Calculated properties

CsZn2Al2 in I4/mmm | GGA-PBEsol (remark: without LO-TO splitting) | highest-frequency Γ mode without LO–TO splitting: 246 cm-1
ordered PbHf0.5Ti0.5S3 in Pmm2, No. 25 | GGA-PBE (remark: doubtful) | electron effective mass: 0.70 m0
MoNb2Ru9 in P4/mmm, No. 123 | r²SCAN | E_f: -0.1 eV per atom
HfO6Si2 in C222, No. 21 | GGA-PBEsol | theoretical lowest direct bandgap: 5.204 eV
AgCuSn in I4/mmm, No. 139, uniaxial strain ε = +2.4% along [110] | PET-OMAD-S (machine-learned potential) | energy relative to the unstrained structure: 2.167 meV per atom | uniaxial stress (tension positive): 1.531 GPa
ZnMn2Te4 in Fd-3m, +1.5% biaxial strain in the (111) plane, other dimensions held | CHGNet 0.3.0 (machine-learned potential) | energy relative to the unstrained structure: 2.899 meV per atom | average in-plane stress (tensile positive): 1.121 GPa
BaSrHfTiO6 in Pmmm, -1% biaxial strain in the (100) plane | HSE03 | theoretical lowest direct bandgap: 3.799 eV
hexagonal WC in P-6m2, on the lattice of WN | PET-OMat-S (machine-learned potential) | compression modulus: 405 GPa; vs measured: unstrained WC (P-6m2): bulk modulus = 384 GPa (multi-anvil XRD equation of state)
PdPtSi4 in R-3m, No. 166 | PET-OMat-S (machine-learned potential) | shear modulus (VRH average): 30.13 GPa | aggregate Young's modulus Y (VRH): 84.30 GPa | c11: 223.4 GPa | c12: 148.2 GPa | c13: 92.20 GPa | c33: 171.6 GPa
CaAl2Si2-type As2BaCd2 | GGA-PBE | mass per unit volume: 6.038 g cm⁻³ | nearest-neighbor distance averaged over all atoms: 2.886 angstrom | lattice parameter a: 4.582 angstrom | c: 7.744 angstrom | mean As-site bond distance (CN = 4): 2.794 angstrom; vs measured: a = 4.513, c = 7.674 Å
ordered Ge0.75Si0.25O2 in P2, No. 3, ε_biax = -2.25% in the (100) plane | GGA-PBEsol | lattice parameter a: 4.346 angstrom | b: 5.154 angstrom | c: 4.612 angstrom | mass per unit volume: 6.012 g cm⁻³ | nearest-neighbor distance averaged over all atoms: 1.809 angstrom | shortest center-to-vertex distance in the Si coordination polyhedron: 1.765 angstrom
10H-SZn, uniaxial strain ε = -1.5% along [11-20] | LDA | theoretical lowest direct bandgap: 1.838 eV; vs measured: unstrained SZn (zincblende, F-43m): band gap = 3.66 eV (300 K, direct)
BaY2MnO5 in Immm | GGA-PBEsol | density of states N(E) averaged over approximately EF ± 0.2 eV: 0.218 states/eV per atom | spin polarisation near the Fermi level: -46.01 % | max. atomic spin moment ms: 3.709 μ_B
AlAs | r²SCAN | compression modulus: 76 GPa; vs measured: bulk modulus = 77 GPa (zincblende)
AsGaNSb in R3m, No. 160 | GGA-PBE | E_f: 0.2 eV per atom
FeHfZr2 in P4/mmm, No. 123 | WC | density of states N(E) averaged over approximately EF ± 0.2 eV: 1.153 states/eV per atom | Fermi-surface average of vF: 3.149 10⁵ m/s
Pt3Se8Zr in C2/m, No. 12, uniaxial strain ε = -3% along [001] | PBE+D3(BJ) | density of states N(E) averaged over approximately EF ± 0.4 eV: 0.247 states/eV per atom | energy relative to the unstrained structure: 4.611 meV per atom | uniaxial stress (tension positive): -2.324 GPa
Sc2GaAlO6 in P-6m2, -3.6% biaxial strain in the (0001) plane | GW (G0W0 from PBE) | theoretical electronic band gap: 5.4 eV
O9Pb3TiZr2 in Cmmm, No. 65, at p = 12 GPa | r2SCAN+rVV10 | theoretical lowest direct bandgap: 2.930 eV
cubic perovskite FeLaO3, at p = 2.5 GPa | r²SCAN | density of states N(E) averaged over approximately EF ± 0.2 eV: 0.312 states/eV per atom | spin polarisation near the Fermi level: -38.13 %
RbMgF3 in Pm-3m | HSE06 | theoretical electronic band gap: 10.1 eV
trigonal Te, uniaxial strain ε = +1.6% along [1-100] | PBEsol+D3 (remark: without LO-TO splitting) | highest-frequency Γ mode without LO–TO splitting: 129 cm-1; vs measured: unstrained Te (P3221): highest zone-centre phonon = 141 cm⁻¹ (Raman at room temperature)
scheelite GeO4Zr | GGA-PBE (remark: doubtful) | mh* (harmonic average over directions): 1.558 m0
NbTe4W in P-6m2, No. 187, at p = 4 GPa | r2SCAN+rVV10 | density of states N(E) averaged over approximately EF ± 0.2 eV: 0.524 states/eV per atom
MnO3Sb in C2/c, No. 15, ferromagnetic configuration | r²SCAN | max. atomic spin moment ms: 3.983 μ_B
ordered AlTa0.5Nb0.5O4 in Cm, No. 8, +2.4% biaxial (010) strain at constant perpendicular cell length | HSE06@PBE | theoretical lowest direct bandgap: 5.841 eV
BIn3N4 in Pm, No. 6 | mBJ | electron effective mass: 0.17 m0
β-Ga2Se3 in Cc, No. 9 | GGA-PBE | theoretical electronic band gap: 1.0 eV; vs measured: band gap = 2.04 eV (β, 77 K, indirect, electroabsorption)
GeNi3Si4 in R3 | GGA-PBE | average volume per atom: 13 Å3/atom
CN3Ti4 in Pm-3m, No. 221, at p = 2.5 GPa | BLYP | average volume per atom: 10 Å3/atom
AlInO3 in P63/mmc | LDA | static dielectric constant ε0: 10
InAl3As4 in P-43m, +0.75% uniaxial strain along [001] | RPBE | electron effective mass: 0.09 m0